{"formula": "CaNbB4(11-20) surface", "sg": "P6/mmm", "case": "6.2 Å thick film", "xc": "SevenNet-l3i5 (machine-learned potential)", "surface energy γ [J/m^2]": 1.75}
{"formula": "ordered Sn0.125Si0.875C", "sg": "Fmm2", "xc": "TPSS", "calculated largest Eg near the Fermi energy [eV]": 1.250, "calculated HOMO-LUMO gap [eV]": 1.250}
{"formula": "Nb2Mn3Rh", "sg": "P63/mmc", "case": "Cu substituting for Rh, 1 in 6", "xc": "PBEsol", "average DOS within approximately ±0.4 eV of the Fermi level [states/eV per atom]": 1.074}
{"formula": "Rh2Ni", "sg": "P-3m1", "xc": "PBEsol", "bulk modulus K [GPa]": 266}
{"formula": "Nb3B2", "sg": "P4/mbm", "xc": "HISS", "average volume per atom [A^3/atom]": 12.5}
{"formula": "Ti8AgPdZn2", "sg": "I4/mmm", "xc": "SCAN+rVV10", "average DOS within approximately ±0.4 eV of the Fermi level [states/eV per atom]": 0.666}
{"formula": "GaB4P5", "sg": "R3m", "case": "Sn-on-Ga substitution, 1 out of 4", "xc": "r²SCAN", "lattice parameter a [Å]": 3.323, "unit-cell parameter c [Å]": 41.90, "mean distance between the dopant and its 4 nearest neighbours [Å]": 2.395, "volumetric strain based on volume per atom [%]": 1.222}
{"formula": "U3Cu4Ge4", "sg": "C2/m", "case": "As-on-Ge substitution (6-fold site), 1 out of 12", "xc": "PBEsol", "lattice parameter a [Å]": 7.717, "unit cell dimension b [Å]": 13.54, "unit-cell parameter c [Å]": 4.292, "mean distance between the dopant and its 6 nearest neighbours [Å]": 2.566, "volumetric strain based on volume per atom [%]": 0.166}
{"formula": "Sn5Te6", "sg": "C2/m", "case": "Sb-on-Sn substitution (site 1 of 3), 1 out of 15", "xc": "rev-vdW-DF2", "average DOS within approximately ±0.4 eV of the Fermi level [states/eV per atom]": 0.488}
{"formula": "TaCoCuAl", "sg": "P4mm", "case": "(110) surface, 4.0 Å film", "xc": "HSE06", "average DOS within approximately ±0.2 eV of the Fermi level [states/eV per atom]": 0.609}
{"formula": "scandium orthoniobate (ScNbO4)", "sg": "Pnc2", "case": "Ta-on-Nb substitution, 1 out of 8", "xc": "HSE06", "calculated largest Eg near the Fermi energy [eV]": 4.915, "calculated HOMO-LUMO gap [eV]": 4.915, "measured": "undoped ScNbO4 (monoclinic wolframite-type, P2/c): band gap 4.8 eV (powder, UV-vis diffuse reflectance)"}
{"formula": "ScGeSe(100) surface", "sg": "P4/nmm", "case": "5.5 Å thick film", "xc": "HSE06", "remark": "doubtful", "average DOS within approximately ±0.2 eV of the Fermi level [states/eV per atom]": 0.298}
{"formula": "Co2ZnGe", "sg": "P4/mmm", "case": "(110) surface, 6.0 Å film", "xc": "r²SCAN+rVV10", "surface energy γ [J/m^2]": 1.78}
{"formula": "LaSc3O6", "sg": "R3", "xc": "HSE06", "average volume per atom [A^3/atom]": 12.7}
{"formula": "LiH2N", "case": "neutral vacancy on the H sublattice in a sheet, 48 atoms per supercell", "xc": "HSE06", "IP [eV]": 5.22}
{"formula": "Ti2Al", "sg": "P63/mmc", "case": "neutral Ti vacancy (11-fold site), 36-atom cell, Al-rich", "xc": "MACE-MPA-0 (machine-learned potential)", "formation energy [eV]": 1.15}